Simulation summary

Within EAM (force field), Ti<sub>4</sub>TaAl<sub>5</sub> intermetallic in No. 123 (biaxially strained by +1.6% in the (001) plane) is found to have a V/N of 18 Å³ per atom.
Within DFT (PBEsol), WTi4C5 in R3m is found to have a V/N of 11 Å³ per atom.
Ca<sub>2</sub>Ir<sub>2</sub>In intermetallic in No. 71 was studied in r2SCAN meta-GGA, where its V/N equals 22 Å³ per atom.
Within r2SCAN+D3(BJ), the niobium tin sulfide NbSn<sub>2</sub>S<sub>6</sub> in No. 12 (uniaxial [001] strain of -3%) is found to have a V/N of 22 Å³ per atom.
Within r2SCAN meta-GGA, the strontium gallium platinum oxide SrGa<sub>2</sub>PtO<sub>6</sub> in No. 148 is found to have a V/N of 14 Å³ per atom.
Within optB88-vdW, the yttrium lutetium nitride YLuN<sub>2</sub> in No. 164 (P = 16 GPa) is found to have a V/N of 13 Å³ per atom.
Within r2SCAN meta-GGA, thortveitite-type In<sub>2</sub>Ge<sub>2</sub>O<sub>7</sub> is found to have a V/N of 13 Å³ per atom. In the lab, it shows a volume of 12.73 Å³/atom (300 K, diffraction).
Within SevenNet-l3i5 (machine-learned potential), Y<sub>3</sub>Au<sub>2</sub>Ag<sub>3</sub> intermetallic in No. 189 (uniaxial [11-20] strain of +2%) is found to have a V/N of 23 Å³ per atom.
fluorite-type Sn<sub>2</sub>Pt was studied in PET-MAD-S 1.6 (machine-learned potential), where its V/N equals 23 Å³ per atom. As measured, it has a volume of 22.19 Å³/atom (diffraction).
the cesium sodium arsenide CsNa<sub>2</sub>As in No. 166 was studied in PBEsol+D3, where its V/N equals 32 Å³ per atom.
Within PET-OMat-S (machine-learned potential), ordered InAs<sub>0.5</sub>SbP<sub>2.5</sub> in No. 119 (remark: doubtful: it relaxed to a cell whose proportions differ from the given one's by over 8%) is found to have a V/N of 26 Å³ per atom.
Ti3SiC in Cmcm was studied in optPBE-vdW, where its V/N equals 14 Å³ per atom.